Simulation summary

SCAN predicts that Cr2OSCl2 (space group Pmm2) (on the lattice of Cr2OSBr2) has a magnetic moment of 1.00 μ_B/atom. In the lab, Ir (Fm-3m) shows a shear modulus of 220.41 GPa (298 K, average of experimental values), a Young's modulus of 528 GPa (fcc, 293 K), a C11 of 600 GPa (single crystal, 294 K) and a C12 of 249 GPa (fcc). revPBE gives Ir a DOS near EF (about ±0.2 eV) of 0.954 states/eV per atom, a mean magnitude of the group velocity on the Fermi surface of 7.660 10⁵ m/s, a VRH shear modulus G of 217.2 GPa, a Young's modulus E in the Hill approximation of 536.5 GPa, a single-crystal elastic constant C11 of 569.4 GPa and a single-crystal elastic constant C12 of 222.2 GPa. GGA-PBEsol predicts that pyrite-type PtP2 (space group Pa-3) (+3% biaxial strain in the (001) plane, other dimensions held) (remark: doubtful) has a harmonic average of the effective mass of holes over crystal directions of 0.225 m_e. GFN1-xTB (tight binding) gives Co3NiSi4 (space group R3) (+3% uniaxial strain along [1-100], other dimensions held) an E(ε) − E(0) of 7.719 meV atom⁻¹ and a stress along the uniaxial loading direction (positive for tension) of 6.468 GPa. GGA-PBE gives HgMg2Se3 (space group P-3m1) (on the lattice of PbMg2Se3) a lowest q = 0 optical phonon frequency ν_opt (minus sign if imaginary) of -63.83 cm^-1. MACE-MPA-0 (machine-learned potential) predicts that AuInSe2 (space group P3m1) has a bulk modulus B of 29 GPa. LDA predicts that ordered In0.25Ga0.25Al0.5N (space group P3m1) has a lattice parameter a of 3.200 Å, a unit cell dimension c of 10.50 Å, a volumetric mass density of 5.255 g/cm3 and a mean NN distance of 1.916 Å. PET-OMAD-S (machine-learned potential) gives ordered Sn0.1Si0.4Ge0.5 (space group R3m) a VRH shear modulus G of 36.28 GPa, a Young's modulus E in the Hill approximation of 92.59 GPa, a single-crystal elastic constant C11 of 124.6 GPa, a single-crystal elastic constant C12 of 43.41 GPa, a single-crystal elastic constant C13 of 37.02 GPa and a single-crystal elastic constant C33 of 136.2 GPa. In experiments on unstrained TiSi2 (Fddd), the volume is 14.14 Å³/atom (diffraction). GGA-PBEsol gives C54 TiSi2 (space group Fddd) (-1% uniaxial strain along [001]) a mean atomic volume of 13.8 Å³ per atom. GGA-PBE gives ordered Sn0.5Si0.5O2 (space group P63) (-3% biaxial strain in the (0001) plane, other dimensions held) a mean NN distance of 1.683 Å, a minimum first-shell coordination distance d_min of O of 1.620 Å and a longest O–X distance (X = first-shell neighbor) of 1.647 Å. In experiments on AlSb (F-43m), the volume is 28.86 Å³/atom (diffraction). GGA-PBEsol gives AlSb a mean atomic volume of 29.2 Å³ per atom. GGA-PBE gives NbMo4 (space group Fmmm) a volumetric mass density of 9.774 g/cm3, a mean NN distance of 2.732 Å, a lattice parameter a of 3.186 Å, a lattice constant b of 4.513 Å, a unit cell dimension c of 22.53 Å and an average Nb-site bond length (8 nearest neighbors) of 2.786 Å. GGA-PBE predicts that YTiCoNi (space group Pmc21) has a formation energy per atom of -0.21 eV atom⁻¹. GGA-PBE predicts that GaAlPSb (space group P3m1) (remark: doubtful: the gap is so narrow that the bands may be inverted) has a me* of 0.18 m_e. PET-OMAD-S+D3(BJ) (machine-learned potential) gives Ta2O5 (space group Pmm2) (+3% biaxial strain in the (100) plane, other dimensions held) an E(ε) − E(0) of 34.03 meV atom⁻¹ and a ⟨σ∥⟩ (tension positive) of 13.27 GPa. GGA-PBE predicts that CoAuSn8 (space group C222) (-3% uniaxial strain along [100]) has a DOS near EF (about ±0.2 eV) of 0.455 states/eV per atom, an E(ε) − E(0) of 6.250 meV atom⁻¹ and a stress along the uniaxial loading direction (positive for tension) of -2.620 GPa.